With GGA-PBEsol, we obtain for tetragonal PTO (remark: doubtful) an ε(0) of 77.7. Experiment gives PbTiO3 (P4mm) a static permittivity of 200 (perovskite, approximate value).
Calculations on Mg2In2O5 (P63/mmc) with GGA-PBE yield an ε(0) of 14.3.
Calculations on SrCu2O2 (I41/amd) (-1.6% biaxial strain in the (001) plane) with GGA-PBE yield an ε(0) of 14.0.
With PBE+D3(BJ), we obtain for Sn2S3Se (P3m1) (pressure: 0.5 GPa) (remark: doubtful) an ε(0) of 16.9.
Calculations on CdSnF6 (R-3) ((0001) in-plane biaxial strain of +1.5%) with GGA-PBE yield an ε(0) of 5.7.
Calculations on InGa4AlP6 (R3) ((0001) in-plane biaxial strain of +2%) with GGA-PBEsol (remark: doubtful) yield an ε(0) of 12.8.
With GGA-PBEsol, we obtain for wurtzite magnesium oxide (P63mc) ((0001) in-plane biaxial strain of +2.25%) (remark: doubtful: it relaxed to a cell whose proportions differ from the given one's by over 8%) an ε(0) of 9.5. In the lab, unstrained MgO (Fm-3m) shows a static permittivity of 9.65 (298 K, dielectric measurement).
Calculations on rock-salt CsCl (Fm-3m) with GGA-PBE yield an ε(0) of 6.5. As measured, CsCl (Pm-3m) has a static permittivity of 7.2.
With GGA-PBEsol, we obtain for Sc2GaN3 (P-3m1) (-1% biaxial strain in the (0001) plane) an ε(0) of 43.4.
With GGA-PBE, we obtain for cubic SrF2 (Fm-3m) an ε(0) of 7.8. In experiments on SrF2 (Fm-3m), the static permittivity is 6.6.
Calculations on half-Heusler titanium cobalt antimonide with GGA-PBEsol yield an ε(0) of 30.6.
With GGA-PBEsol, we obtain for CuAu-ordered Ga2PAs (P-4m2) (remark: doubtful) an ε(0) of 14.3.
Calculations on rutile magnesium fluoride (P42/mnm) ((001) in-plane biaxial strain of -1.2%) with GGA-PBEsol yield an ε(0) of 5.3. As measured, unstrained MgF2 (P42/mnm) has a static permittivity of 5.5.
Calculations on cubic aluminum antimonide with GGA-PBE (remark: doubtful) yield an ε(0) of 13.3. When AlSb (F-43m) is measured, the static permittivity is 12.04.
Calculations on TiO2 (Fd-3m) (+3% biaxial strain in the (001) plane) with GGA-PBE yield an ε(0) of 7.9. In the lab, unstrained TiO2 (rutile, P42/mnm) shows a static permittivity of 100 (298 K).
With GGA-PBEsol, we obtain for zirconium germanate (ZrGeO4) (Cmmm) an ε(0) of 24.4.
Calculations on SnGeSi2O8 (Immm) (shear strain of +4.5% between the [001] and [100] directions) with GGA-PBEsol yield an ε(0) of 14.7.
Calculations on LiNbO3-type magnesium metasilicate (-1.5% axial strain in the [0001] direction) with GGA-PBE yield an ε(0) of 13.9. In the lab, unstrained MgSiO3 (phase not stated) shows a static permittivity of 6 (ceramic, at 1 MHz).
Calculations on Sr2TiSnO6 (I4/m) with GGA-PBEsol yield an ε(0) of 30.8.
With GGA-PBE, we obtain for tetragonal BaO2 (I4/mmm) an ε(0) of 18.4. Measurements on BaO2 (I4/mmm) find a static permittivity of 10.7 (298 K, at 2 MHz).
With DFT-LDA, we obtain for Si2N2O (Cmc21) (+2.4% uniaxial strain along [100], other dimensions held) an ε(0) of 6.2. Experiment gives unstrained Si2N2O (Cmc21) a static permittivity of 6.17 (dielectric measurement at 1 MHz).
With GGA-PBEsol, we obtain for zinc-blende boron phosphide (ε_biax = +2.4% in the (110) plane, all other strains zero) an ε(0) of 9.4. Experimentally, unstrained BP (zincblende, F-43m) has a static permittivity of 11 (300 K).
With PBE+D3(BJ), we obtain for berndtite (tin disulfide) (P-3m1) (pressure: 6 GPa) an ε(0) of 17.7. Experimentally, SnS2 (P-3m1) at ambient pressure has a static permittivity of 6.2 (along c).
With r²SCAN, we obtain for barium selenide (BaSe) (Fm-3m) (lattice fixed to that of SrSe) an ε(0) of 10.2. When unstrained BaSe (Fm-3m) is measured, the static permittivity is 10.7.